Simulation summary

According to LDA+U, SrCaHf2O6 [P4/mmm] has an electron band mass of 0.47 m_0. According to PBEsol, NbMoAs2 [Pmm2] ((010)-plane biaxial strain: +3%, cell clamped out of plane) has a mean nearest-neighbor separation of 2.607 angstrom, a shortest bond length from Mo to its first coordination sphere of 2.599 angstrom and a largest Mo–ligand distance in the first coordination shell of 2.600 angstrom. According to MACE-MPA-0 (machine-learned potential), beta-Ge3N4 (uniaxial strain ∥ [0001]: +0.8%) has an atomic volume of 12.7 Å³ per atom. According to PBE, RuRhCo2 [Cmmm] ((001) plane strained biaxially by +1.6%) has a DOS within ~0.2 eV of E_F of 1.368 states/eV per atom, a Fermi velocity averaged over the Fermi surface of 3.532 10⁵ m/s, a spin polarization near the Fermi level of -4.85 % and a largest on-site spin moment of 1.000 Bohr magnetons. According to PBEsol, Sc2InN3 [P4/mmm] (uniaxial strain ∥ [001]: +1.5%) has a lattice constant a of 3.185 angstrom, a unit cell dimension c of 13.89 angstrom, a theoretical density of 5.816 g/cm3, a mean nearest-neighbor separation of 2.242 angstrom, a shortest bond length from N to its first coordination sphere of 2.209 angstrom and a largest N–ligand distance in the first coordination shell of 2.379 angstrom. According to r2SCAN, Ti2TaRu3 [P4/mmm] has a computed band gap of 0.00 eV. According to PW91, rock-salt SnTe [Fm-3m] has an atomic volume of 32.7 Å³ per atom. In experiments on it, the volume is 31.45 Å³/atom (diffraction). According to PBEsol, GaAlO3 [Cm] ((001) plane strained biaxially by -2%) has a lattice constant a of 11.80 angstrom, a lattice constant b of 2.924 angstrom, a unit cell dimension c of 5.812 angstrom, a theoretical density of 4.937 g/cm3, a mean nearest-neighbor separation of 1.819 angstrom and a shortest bond length from O to its first coordination sphere of 1.766 angstrom. According to SevenNet-l3i5 (machine-learned potential), Cu2SnO4 [I-42m] (remark: doubtful: it relaxed to a cell whose proportions differ from the given one's by over 8%) has a Hill shear modulus of 16.90 GPa, a VRH-averaged elastic modulus E of 46.36 GPa, a single-crystal elastic constant C11 of 171.5 GPa, a single-crystal elastic constant C12 of 100.4 GPa, a single-crystal elastic constant C13 of 51.86 GPa and a single-crystal elastic constant C33 of 36.60 GPa. At the PBEsol level, ZrNF [F-43m] (-1% uniaxial strain along [001]) shows a ΔE vs. the undeformed cell of 1.580 meV atom⁻¹ and a stress along the uniaxial loading direction (positive for tension) of -4.042 GPa. At the revTPSS level, CsBr2F [P4/mmm] shows an atomic volume of 34.3 Å³ per atom. At the PBEsol level, SnGe5Se6 [Pm] ((001) plane strained biaxially by +0.5%) shows an atomic volume of 23.0 Å³ per atom. At the LDA level, HfMoC2 [R-3m] shows a DOS within ~0.2 eV of E_F of 0.308 states/eV per atom and a Fermi velocity averaged over the Fermi surface of 5.300 10⁵ m/s. At the PET-MAD-S 1.6 (machine-learned potential) level, PbZrO3 [P4mm] ((001)-plane biaxial strain: -2.25%, cell clamped out of plane) (remark: without LO-TO splitting) shows a highest optical phonon frequency at Γ of 608 cm-1. At the PBEsol level, Ga2AlN3 [Immm] (uniaxial strain ∥ [100]: -1%) shows a static k value of 35.8. At the PBE+D3 level, InGa3Te4 [P3m1] (remark: doubtful: the gap is so narrow that the bands may be inverted) shows an electron band mass of 0.32 m_0.